Calculated properties

vdW-DF-C09 predicts that TaNbCN (P63mc) (+1.6% biaxial strain in the (0001) plane) has a volume of 11 Å³/atom. CHGNet 0.3.0 (machine-learned potential) predicts that monoclinic scandium tantalum lead germanide ScTaPb2Ge2 (C2) (biaxially strained by +1.5% in the (100) plane) has a volume of 22 Å³/atom. DFT-r2SCAN gives zinc blende cadmium(II) selenide a volume of 29 Å³/atom. In experiments on CdSe (P63mc), the volume is 28.05 Å³/atom (diffraction). rev-vdW-DF2 predicts that ZnGeO2 (Cm) has a volume of 13 Å³/atom. DFT-PBE predicts that orthorhombic AgSb2Au (Cmmm) has a volume of 24 Å³/atom. PET-MAD-S 1.6 (machine-learned potential) predicts that WV3As4 (P-3m1) has a volume of 15 Å³/atom. PET-MAD-S 1.6 (machine-learned potential) gives trigonal Ag-Cu-Al compound Ag3Cu4Al3 (P3m1) (biaxially strained by +3% in the (0001) plane) a volume of 15 Å³/atom. DFT-PBE gives orthorhombic VMoGeSi3 (Amm2) a volume of 14 Å³/atom. DFT-PBE gives monoclinic ordered Pt2Ge0.25Si0.75 (P2/m) (biaxially strained by -0.5% in the (001) plane) a volume of 16 Å³/atom. PET-OMat-S (machine-learned potential) predicts that nickeline (nickel monoarsenide) has a volume of 14 Å³/atom. Experiment gives it a volume of 14.07 Å³/atom (diffraction). AM05 gives rhombohedral ordered Ga0.5Al0.5N (R3m) a volume of 11 Å³/atom. PET-OMat-S (machine-learned potential) predicts that rhombohedral bismuth ruthenium aluminum oxide BiRuAl2O6 (R3) has a volume of 11 Å³/atom. DFT-PBE gives hexagonal molybdenum mononitride (P6_3/mmc) a volume of 10 Å³/atom. As measured, MoN (P63mc) has a volume of 10.01 Å³/atom (diffraction). DFT-PBEsol gives rhombohedral ordered Mg0.2Zn0.8O (R3m) (biaxially strained by +1% in the (10-10) plane) a volume of 12 Å³/atom. PBE+U predicts that orthorhombic strontium iron fluoride Sr2FeF6 (Cmce) has a volume of 16 Å³/atom. DFT-PBE predicts that monoclinic Cu3NiSb3As5 (Pm) has a volume of 20 Å³/atom.